{"compound": "orthorhombic Ca6PtHg3", "space_group": "Immm, No. 71", "method": "r2SCAN", "net spin moment [μB/atom]": 0.00}
{"compound": "Ga2ZrTe4", "space_group": "P-3m1", "method": "r2SCAN", "net spin moment [μB/atom]": 0.00}
{"compound": "monoclinic Na2ThSnSe4", "space_group": "P2/m, No. 10", "method": "r2SCAN+rVV10", "net spin moment [μB/atom]": 0.00}
{"compound": "cubic Cs6SnI2", "space_group": "Fm-3m, No. 225", "method": "PBE", "net spin moment [μB/atom]": 0.00}
{"compound": "trigonal BaBeAsH", "space_group": "P3m1, No. 156", "method": "r2SCAN", "net spin moment [μB/atom]": 0.00}
{"compound": "orthorhombic Mo2Cl7", "space_group": "Cmm2, No. 35", "method": "r2SCAN+U+rVV10", "net spin moment [μB/atom]": 0.00}
{"compound": "rhombohedral TlFe2CrO6", "space_group": "R3, No. 146", "method": "r2SCAN+U", "net spin moment [μB/atom]": 0.30}
{"compound": "hexagonal Rb2Te", "space_group": "P63/m, No. 176", "method": "r2SCAN+rVV10", "net spin moment [μB/atom]": 0.00}
{"compound": "hexagonal WCrB4", "space_group": "P6/mmm, No. 191", "method": "r2SCAN", "net spin moment [μB/atom]": 0.00}
{"compound": "double perovskite Ca2NiOsO6", "method": "r2SCAN", "net spin moment [μB/atom]": 0.00, "measured": "saturation moment per atom = 0.048 μB (powder, 5 K, SQUID hysteresis loop to 5 T)"}
{"compound": "monoclinic Ba2LuBiO6", "space_group": "C2/m, No. 12", "method": "PBE", "net spin moment [μB/atom]": 0.00}
{"compound": "tetragonal ZrPd2", "space_group": "I4/mmm, No. 139", "method": "r2SCAN", "net spin moment [μB/atom]": 0.00}
{"compound": "tetragonal TbNi2BeSi", "space_group": "I4mm, No. 107", "method": "PBE", "remark": "4f moments left out", "net spin moment [μB/atom]": 0.00}
{"compound": "BiRhTe", "space_group": "Pmn21", "method": "r2SCAN", "net spin moment [μB/atom]": 0.00}
{"compound": "orthorhombic CsMoO2F3", "space_group": "Imm2, No. 44", "method": "r2SCAN+rVV10", "net spin moment [μB/atom]": 0.00}
{"compound": "(PH3Cl2)(BrCl)", "space_group": "Cm", "method": "r2SCAN+D3", "net spin moment [μB/atom]": 0.00}
{"compound": "monoclinic RbAuCl4", "space_group": "C2/c, No. 15", "method": "PBE", "net spin moment [μB/atom]": 0.00}
{"compound": "CeRhGe2", "space_group": "Cmcm", "method": "r2SCAN", "net spin moment [μB/atom]": 0.00}
{"compound": "monoclinic Cs4PtCN2", "space_group": "Cm, No. 8", "method": "r2SCAN", "net spin moment [μB/atom]": 0.00}
{"compound": "cubic W6OsBe", "space_group": "Pm-3, No. 200", "method": "r2SCAN", "net spin moment [μB/atom]": 0.00}
{"compound": "orthorhombic BiCd2O2(AsO4)", "space_group": "Cmc21, No. 36", "method": "PBE", "net spin moment [μB/atom]": 0.00}
{"compound": "NaInTe2", "space_group": "I-42d", "method": "r2SCAN+rVV10", "net spin moment [μB/atom]": 0.00}
{"compound": "SrNiRuB2", "space_group": "P4/nmm", "method": "PBEsol", "net spin moment [μB/atom]": 0.00}
{"compound": "rhombohedral TlAuI2", "space_group": "R-3m, No. 166", "method": "HSE06", "net spin moment [μB/atom]": 0.00}
{"compound": "orthorhombic TaRhSb", "space_group": "Pnma, No. 62", "method": "r2SCAN", "net spin moment [μB/atom]": 0.00}
{"compound": "tetragonal Na2Be5P4", "space_group": "P-4m2, No. 115", "method": "PBE", "net spin moment [μB/atom]": 0.00}
{"compound": "orthorhombic Cs3Pr2Te5", "space_group": "Pmm2, No. 25", "method": "PBE", "remark": "4f moments left out", "net spin moment [μB/atom]": 0.00}
{"compound": "tetragonal Mg3Ti4Nb2N9", "space_group": "I41/a, No. 88", "method": "r2SCAN", "net spin moment [μB/atom]": 0.00}
{"compound": "monoclinic CsRuSe2", "space_group": "C2/m, No. 12", "method": "r2SCAN", "net spin moment [μB/atom]": 0.00}
{"compound": "orthorhombic U2Ir2Ge3Sb", "space_group": "Immm, No. 71", "method": "PBE", "net spin moment [μB/atom]": 0.23}
{"compound": "monoclinic SrCrSiO4", "space_group": "C2/c, No. 15", "method": "r2SCAN", "net spin moment [μB/atom]": 0.00}
{"compound": "layered LiCrO2", "space_group": "R-3m", "method": "r2SCAN+U", "net spin moment [μB/atom]": 0.00}